Computed values

Q: What does GFN1-xTB (tight binding) give for ordered WS₁.₂₅Se₀.₇₅ (P3m1) (remark: doubtful)?
A: The CBM effective mass is 0.87 mₑ.

Q: What does DFT (PBE) give for Pt₃NiSi₄ (Pm) (biaxial ε_∥ = -0.5%, (001) plane)?
A: The longest Ni bond length in the first coordination shell is 2.881 angstrom and the out-of-plane strain ε_⊥ for the (001) orientation is 0.510 %.

Task: estimate the DFT (r2SCAN) result for alpha2-Ti₃Ga ((0001) biaxial strain, ε_∥ = +1.5%, ε_⊥ = 0) (remark: without LO-TO splitting).
Answer: highest-frequency Γ mode without LO–TO splitting 282 cm^-1

Task: estimate the DFT (PBE) result for PdAu₃Cu (P3m1).
Answer: mean density of states in a window of roughly ±0.2 eV centred on E_F 0.350 states/eV per atom

Task: estimate the DFT (PBEsol) result for TaVO₅ (Pmn2₁) (fixed TaNbO₅ cell) (remark: doubtful).
Answer: CBM effective mass 6.67 mₑ

Task: estimate the r2SCAN+rVV10 result for YIn₂N₃ (P-3m1).
Answer: CBM effective mass 0.14 mₑ

Task: estimate the DFT (LDA) result for silver antimony selenide (P4/mmm).
Answer: atomic volume 22 Å3/atom

Task: estimate the DFT (PBEsol) result for Fe₆CoNi₅ (P4/mmm) (biaxial ε_∥ = +3%, (001) plane).
Answer: out-of-plane strain ε_⊥ for the (001) orientation -3.495 %

Task: estimate the PET-OMAD-S (machine-learned potential) result for Li₄Au₂GePb (R3m).
Answer: isotropic shear modulus μ (Hill approximation) 20.98 GPa, aggregate Young's modulus Y (VRH) 56.36 GPa, second-order elastic constant C11 109.4 GPa, second-order elastic constant C12 38.54 GPa, second-order elastic constant C13 33.66 GPa and second-order elastic constant C33 108.2 GPa

Q: What does r2SCAN+D4 give for beta-AgMgSb?
A: The mean density of states in a window of roughly ±0.2 eV centred on E_F is 0.289 states/eV per atom.

Q: What does PW91 give for AuInSe₂ (P3m1) (remark: doubtful)?
A: The ⟨v_F⟩ is 3.671 10⁵ m/s.

Q: What does DFT (PBEsol) give for Co (Fm-3m) (remark: doubtful)?
A: The v_L (polycrystal) is 6.623 km s⁻¹, the polycrystalline shear wave velocity is 3.572 km s⁻¹ and the Debye temperature Θ_D from the average sound velocity is 544.2 K.
As measured, it has a Debye temperature of 410 K (cubic). As measured, Co (P63/mmc) has a longitudinal speed of sound of 5.827 km/s (298 K) and a transverse speed of sound of 3000 m/s.

Task: estimate the DFT (r2SCAN) result for In4SeS3 (Pm) (remark: doubtful: it relaxed to a cell whose proportions differ from the given one's by over 8%).
Answer: atomic volume 26 Å3/atom

Q: What does revPBE give for PtPdNi₂Ge₄ (Pm) (uniaxially strained by -2.25% along [010])?
A: The mean density of states in a window of roughly ±0.2 eV centred on E_F is 0.366 states/eV per atom.

Task: estimate the DFT (r2SCAN) result for WSiC₂ (P6₃mc).
Answer: lattice parameter a 3.098 angstrom, unit-cell edge length c 11.22 angstrom, density 8.404 g cm⁻³ and ⟨d_NN⟩ 1.935 angstrom

Task: estimate the DFT (PBEsol) result for BaCaHf₂O₆ (Pm) (uniaxially strained by +1.5% along [010]).
Answer: elastic strain energy 2.109 meV per atom and axial stress under uniaxial loading (tensile positive) 3.230 GPa